Simulation summary

Compound; Symmetry; Case; Theory; Result; experiment
BaCaNbO6Zr; #8; 1:1 superlattice; DFT-r2SCAN; "crystallographic density D_x 5.464 g/cm3; mean NN distance 2.151 angstrom; unit-cell parameter a 5.846 angstrom; unit-cell parameter b 5.783 angstrom; cell parameter along the c axis 8.226 angstrom; conventional-cell β 90.25 °"; -
AgNaSe; #129; 1:1 superlattice; DFT-r2SCAN; "crystallographic density D_x 4.981 g/cm3; mean NN distance 2.819 angstrom; unit-cell parameter a 4.630 angstrom; cell parameter along the c axis 6.526 angstrom; mean separation ⟨d⟩ between sodium and its 4 closest neighbors 2.873 angstrom; mean separation ⟨d⟩ between silver and its 4 closest neighbors 2.793 angstrom"; -
ScSi2V; #31; -; DFT-PBE; "crystallographic density D_x 4.079 g/cm3; mean NN distance 2.490 angstrom; unit-cell parameter a 3.623 angstrom; unit-cell parameter b 6.757 angstrom; cell parameter along the c axis 5.057 angstrom; mean separation ⟨d⟩ between silicon and its 9 closest neighbors 2.610 angstrom"; -
AgCuPdSn; #4; 2:2 superlattice; DFT-PBEsol; "crystallographic density D_x 10.36 g/cm3; mean NN distance 2.712 angstrom; unit-cell parameter a 4.860 angstrom; unit-cell parameter b 5.755 angstrom; cell parameter along the c axis 9.089 angstrom; conventional-cell β 90.50 °"; -
ordered Mo0.5W0.5Se0.25Te1.75; #6; 1:1 superlattice; rev-vdW-DF2; "crystallographic density D_x 8.537 g/cm3; mean NN distance 2.688 angstrom; unit-cell parameter a 6.069 angstrom; unit-cell parameter b 3.505 angstrom; cell parameter along the c axis 14.00 angstrom; conventional-cell β 90.03 °"; -
Hf2SnSiO8; P-1; 1 + 1 superlattice; DFT-PBE; "crystallographic density D_x 7.611 g/cm3; mean NN distance 1.927 angstrom; unit-cell parameter a 4.749 angstrom; unit-cell parameter b 5.582 angstrom; cell parameter along the c axis 5.607 angstrom; mean separation ⟨d⟩ between tin and its 6 closest neighbors 2.082 angstrom"; -
CNTaW; #156; 1:1 superlattice; DFT (LDA); "crystallographic density D_x 13.00 g/cm3; mean NN distance 1.963 angstrom; unit-cell parameter a 3.099 angstrom; mean separation ⟨d⟩ between nitrogen and its 4 closest neighbors 2.056 angstrom; mean separation ⟨d⟩ between carbon and its 4 closest neighbors 2.028 angstrom"; -
bismuth antimonide (BiSb); #10; 3:3 superlattice; DFT-PBE; "crystallographic density D_x 7.984 g/cm3; mean NN distance 2.996 angstrom; unit-cell parameter a 7.782 angstrom; unit-cell parameter b 4.479 angstrom; cell parameter along the c axis 11.84 angstrom; conventional-cell β 90.23 °"; BiSb (R-3m): density = 8.392 g/cm³ (284.15 K, specific gravity of Bi-Sb alloy)
WHfO4; Cmmm; -; DFT-PBE; "crystallographic density D_x 9.642 g/cm3; mean NN distance 2.042 angstrom; unit-cell parameter a 6.830 angstrom; unit-cell parameter b 6.990 angstrom; cell parameter along the c axis 3.076 angstrom; mean separation ⟨d⟩ between hafnium and its 6 closest neighbors 2.092 angstrom"; -
MgSO4; Cmcm; -; DFT-PBE; "crystallographic density D_x 2.901 g/cm3; mean NN distance 1.574 angstrom; unit-cell parameter a 5.216 angstrom; unit-cell parameter b 8.005 angstrom; cell parameter along the c axis 6.599 angstrom; mean separation ⟨d⟩ between magnesium and its 6 closest neighbors 2.126 angstrom"; density = 2.93 g/cm³, a = 5.169, b = 7.868, c = 6.467 Å (4 K, diffraction, on the paper's own axes)
Cu2TlInS4; I-4; -; DFT-PBE; "crystallographic density D_x 5.311 g/cm3; mean NN distance 2.388 angstrom; unit-cell parameter a 5.630 angstrom; cell parameter along the c axis 11.33 angstrom; mean separation ⟨d⟩ between sulfur and its 4 closest neighbors 2.450 angstrom"; -
HfSi2C3; P63mc; -; DFT-r2SCAN; "crystallographic density D_x 6.186 g/cm3; mean NN distance 1.932 angstrom; unit-cell parameter a 3.217 angstrom; cell parameter along the c axis 16.21 angstrom; mean separation ⟨d⟩ between hafnium and its 4 closest neighbors 2.112 angstrom"; -